Q: What does optB88-vdW give for molybdenum mononitride (space group I4/mmm)?
A: The density of states within about 0.2 eV of the Fermi level is 0.489 states/eV per atom and the energy relative to the NiAs type structure is 256.3 meV/atom.

Q: What does PET-OMAD-S (machine-learned potential) give for the hafnium zirconium titanium silicide HfZrTi₂Si₄ (space group Pm) (+3% uniaxial strain along [001])?
A: The volume is 16.0 Å³ per atom.

Task: estimate the GGA-PBEsol result for δ-HAlO₂ (space group Pmn2₁) (remark: without LO-TO splitting).
Answer: highest zone-center phonon 1978 cm⁻¹
In the lab, HAlO2 (boehmite, orthorhombic, Cmc21) shows a highest zone-centre phonon of 3290 cm⁻¹ (powder, 300 K, FTIR).

Q: What does PBE+U give for Li₂PtP₂O₇ (space group Imma)?
A: The electron effective mass is 2.98 electron masses.

Task: estimate the AM05+SOC result for tin (space group Pm3̄m).
Answer: density of states within about 0.2 eV of the Fermi level 0.528 states/eV per atom and mean Fermi velocity 13.41 10⁵ m/s

Task: estimate the DFT-LDA result for SnSi₂Ge₃ (space group Imm2) (-1% uniaxial strain along [010]).
Answer: longest distance from Si to its first shell of neighbours 2.409 Å and mean transverse strain 0.210 %

Q: What does r²SCAN give for CdMg₃S₃Te (space group P3m1) (+2% biaxial strain in the (0001) plane)?
A: The hole mass (harmonic mean over directions) is 0.526 m_e, the energy relative to the unstrained cell is 5.270 meV/atom and the mean in-plane stress, positive in tension is 1.664 GPa.

Task: estimate the PBE+D3 result for trigonal selenium (space group P3₂21).
Answer: volume 26.0 Å³ per atom
In experiments on it, the volume is 27.10 Å³/atom (diffraction).

Task: estimate the GGA-PBEsol result for rock-salt PbSe (space group Fm-3m) (at 1 GPa).
Answer: lattice constant a 6.066 Å, density 8.514 g/cm³, mean distance to the nearest neighbour 3.033 Å, shortest distance from Pb to its first shell of neighbours 3.033 Å, longest distance from Pb to its first shell of neighbours 3.033 Å and change in volume -1.787 %
Experimentally, PbSe (Fm-3m) at ambient pressure has a density of 8.3 g/cm³. Experimentally, PbSe (rock-salt, Fm-3m) at ambient pressure has a = 6.12 Å (300 K).

Task: estimate the PET-OMAD-S (machine-learned potential) result for NbReSTe₃ (space group P3m1) (remark: doubtful: it includes the strain energy of another functional's geometry).
Answer: formation energy -0.19 eV per atom

Task: estimate the GGA-PBEsol result for dicesium trisulfide (space group Cmc2₁) (+1.8% shear strain between [010] and [001]).
Answer: hole mass (harmonic mean over directions) 2.995 m_e, energy relative to the unstrained cell 0.218 meV/atom and shear stress 0.119 GPa

Q: What does mBJ give for titanium dioxide (space group P3₂21) (+0.75% biaxial strain in the (0001) plane) (remark: doubtful)?
A: The hole mass (harmonic mean over directions) is 2.371 m_e.
Experiment gives unstrained TiO2 (anatase, I41/amd) a hole mass of 0.8 m_e (298 K).

Task: estimate the GGA-PBE result for the gold indium antimonide Au₂In₃Sb (space group R3m).
Answer: volume 25.9 Å³ per atom

Task: estimate the GGA-PBEsol result for intermetallic LuAuSn (space group P6₃mc) (at 4.5 GPa).
Answer: volume 21.1 Å³ per atom
As measured, LuAuSn (F-43m) at ambient pressure has a volume of 23.58 Å³/atom (diffraction).

Q: What does GGA-PBE give for the copper hafnium nitride CuHfN₂ (space group P3m1) (-4.5% uniaxial strain along [0001], other dimensions held)?
A: The mean distance to the nearest neighbour is 1.980 Å, the shortest distance from Cu to its first shell of neighbours is 1.881 Å and the longest distance from Cu to its first shell of neighbours is 2.061 Å.

Q: What does HSEsol give for a sheet of ScSbSe2Te (+2% biaxial strain in its plane)?
A: The theoretical band gap is 1.41 eV.